Compound, Space group, Case, Theory, Remark, Result, lab value
cubic ClCsO4, F-43m, "uniaxial ε_[110] = +1%, ε_⊥ = 0", DFT-PBE, doubtful, hole mass (harmonic mean over directions) 4.350 m_e, -
monoclinic O5SnW, Pm, "[001], [010] shear strain component = +4.5%", DFT-PBEsol, doubtful, hole mass (harmonic mean over directions) 2.165 m_e, -
monoclinic In3N8V3, Pm, +2.4% isotropic strain within the (001) plane, DFT-PBE, doubtful, hole mass (harmonic mean over directions) 1.617 m_e, -
tetragonal CaO6Ta2, P42/mnm, -, DFT-PBE, -, hole mass (harmonic mean over directions) 2.365 m_e, -
orthorhombic AlInMgO4, Imma, -2% uniaxial strain parallel to [001], DFT-PBEsol, -, "hole mass (harmonic mean over directions) 1.341 m_e; energy relative to the unstrained cell 2.142 meV/atom; uniaxial stress, positive in tension -2.896 GPa", -
orthorhombic Mg4PbSe5, Imm2, -, vdW-DF2, doubtful, hole mass (harmonic mean over directions) 2.061 m_e, -
monoclinic ordered Sc0.5Ga0.25Al0.25N, Cm, -, WC, -, hole mass (harmonic mean over directions) 0.417 m_e, -
cubic ordered Na1.5Li0.5O, Pn-3m, -, PBEsol+D3(BJ), doubtful, hole mass (harmonic mean over directions) 1.442 m_e, -
CuF2, -, "two-dimensional (2D) nanosheet, biaxial strain ε_∥ = +1.2%", rSCAN, -, "hole mass (harmonic mean over directions) 3.153 m_e; largest spin moment on one atom 0.766 μB; energy relative to the unstrained cell -1.411 meV/atom; mean in-plane stress, positive in tension 0.727 N/m", -
rhombohedral ordered Ge1.5Si1.5N4, R3, -, DFT-r2SCAN, doubtful, hole mass (harmonic mean over directions) 1.496 m_e, -
wurtzite InP, P63mc, +1.5% uniaxial strain along [0001], DFT-PBEsol, -, "hole mass (harmonic mean over directions) 0.133 m_e; energy relative to the unstrained cell 1.815 meV/atom; uniaxial stress, positive in tension 1.715 GPa", "InP (P63mc): hole mass = 0.81 m_e (nanostructure, along c, magneto-photoluminescence up to 29 T)"
tetragonal O5WZr, I4mm, -, PBEsol+U, doubtful, hole mass (harmonic mean over directions) 1.503 m_e, -
CrI2, P21, +1.5% biaxial strain in the (010) plane, PBE+D3(BJ), doubtful: the gap is so narrow that the bands may be inverted, hole mass (harmonic mean over directions) 1.936 m_e, -
tetragonal ordered Sn0.5Si0.5O2, I41md, -2.4% isotropic strain within the (001) plane, r2SCAN+rVV10, -, hole mass (harmonic mean over directions) 1.313 m_e, -
monoclinic Ag2C4N4S4Zn, C2/c, -0.75% uniaxial strain parallel to [100], DFT-PBEsol, doubtful, hole mass (harmonic mean over directions) 2.977 m_e, -
rhombohedral B2NP, R3m, -, DFT-PBE, -, hole mass (harmonic mean over directions) 0.302 m_e; shear modulus (Hill average) 182.9 GPa; Young's modulus (Hill average) 426.6 GPa; elastic constant C11 424.9 GPa; elastic constant C12 99.20 GPa, -